Simulation summary

Within PET-OMat-S+D3(BJ) (machine-learned potential), trigonal SnSSe (space group P3m1) (P3m1 ordered phase, 10% dissimilar pairs) is found to have a formation enthalpy of -0.5 eV/atom.

Within HSE06@PBE, phenacite-type germanium nitride is found to have a calculated band gap of 3.6 eV.

Within SevenNet-l3i5 (machine-learned potential), rhombohedral BaAl2HfO6 (space group R32) is found to have a formation enthalpy of -2.8 eV/atom.

Within CHGNet 0.3.0 (machine-learned potential), monoclinic Ge9Si7 (space group Pm) ((100)-plane biaxial strain: +1.2%) is found to have a strain energy Es of 1.054 meV/atom and an avg. in-plane stress (+ = tension) of 0.611 GPa.

trigonal W2SSe3 (space group P3m1) (uniaxially strained by -1.5% along [1-100], zero transverse strain) was studied in vdW-DF-C09, where its hole effective mass (harmonic mean over directions) equals 0.814 mₑ, its strain energy Es equals 2.933 meV/atom and its uniaxial stress (+ tensile, − compressive) equals -3.272 GPa.

trigonal Cd3S2Se (space group P3m1) (at p = 3 GPa) was studied in PET-OMat-S (machine-learned potential), where its bulk modulus B0 equals 64 GPa.

TaNbC (space group P21/m) was studied in PET-OMat-S (machine-learned potential), where its isotropic shear modulus μ (Hill approximation) equals 99.52 GPa, its Hill-averaged Young's modulus equals 259.6 GPa, its highest Γ-point phonon frequency of the simulation cell equals 663.6 cm⁻¹ and its energy per atom referenced to the Pm atomic arrangement equals 1.403 meV/atom.

Ni3Cu5 (space group Cm) (+2.25% biaxial strain in the (001) plane) was studied in PBEsol, where its longest Cu bond length in the first coordination shell equals 2.576 Å and its out-of-plane strain ε⊥ for the (001) orientation equals -2.592 %.

Within PBE, monoclinic ZrTi5N6 (space group C2/m) ((001)-plane biaxial strain: -1%) is found to have a mean density of states in a window of roughly ±0.4 eV centred on EF of 0.425 states/eV per atom, a strain energy Es of 3.261 meV/atom and an avg. in-plane stress (+ = tension) of -5.224 GPa.

B2 PtTi (space group Pm-3m) was studied in LDA, where its calculated band gap equals 0.0 eV.

Within GW (G0W0@PBE), NaNO3 (space group R32) (+2.25% shear strain between [1-100] and [0001]) is found to have a calculated band gap of 7.2 eV.

AlB5N6 (space group Pm) was studied in vdW-DF-C09 (remark: doubtful: it relaxed to a cell whose proportions differ from the given one's by over 8%), where its formation enthalpy equals -1.4 eV/atom.

tetragonal ZnAlGaSe4 (space group I-4) was studied in PBEsol, where its mean atomic volume equals 24 Å³/atom.

Within PBEsol, GeWO5 (space group Pmma) (+1.5% uniaxial strain along [100]) (remark: doubtful) is found to have a mean density of states in a window of roughly ±0.4 eV centred on EF of 0.176 states/eV per atom.

Within rev-vdW-DF2, α-GeSe (space group Pnma) (-2% biaxial strain in the (100) plane) is found to have a strain energy Es of 6.452 meV/atom and an avg. in-plane stress (+ = tension) of -2.214 GPa.

trigonal InGaP2 (space group P3m1) was studied in PET-OMat-S (machine-learned potential), where its formation enthalpy equals -0.3 eV/atom.

stishovite (silica) (shear strain of +1.5% between the [110] and [001] directions) was studied in non-SCC DFTB (tight binding), where its strain energy Es equals 1.479 meV/atom and its τ equals 4.226 GPa.

Within rev-vdW-DF2, GeSb2S4 (space group I-4m2) is found to have a mean atomic volume of 23 Å³/atom.

Within PBE, NiAs2Se6 (space group P-31m) is found to have a mean density of states in a window of roughly ±0.2 eV centred on EF of 0.798 states/eV per atom.

Within PBE+D3(BJ), indium phosphide (InP) (remark: without LO-TO splitting) is found to have a highest-frequency Γ mode without LO–TO splitting of 296 cm⁻¹. As measured, it has a highest zone-centre phonon of 302 cm⁻¹ (zinc blende, confocal micro-Raman).

A sheet of WSSe (+1% uniaxial strain along a shortest lattice vector) was studied in WC, where its calculated band gap equals 1.6 eV.

La4Mn3FeSi4 (space group I-42m) was studied in SevenNet-l3i5 (machine-learned potential), where its formation enthalpy equals -0.6 eV/atom.

Within GFN1-xTB (tight binding), trigonal NbSi3C2Ge2 (space group P3m1) (remark: without LO-TO splitting) is found to have a highest-frequency Γ mode without LO–TO splitting of 871 cm⁻¹.

Within PBEsol, trigonal Cu2GaAlO4 (space group P-3m1) ((0001)-plane biaxial strain: +1%) is found to have an out-of-plane strain ε⊥ for the (0001) orientation of -0.383 %.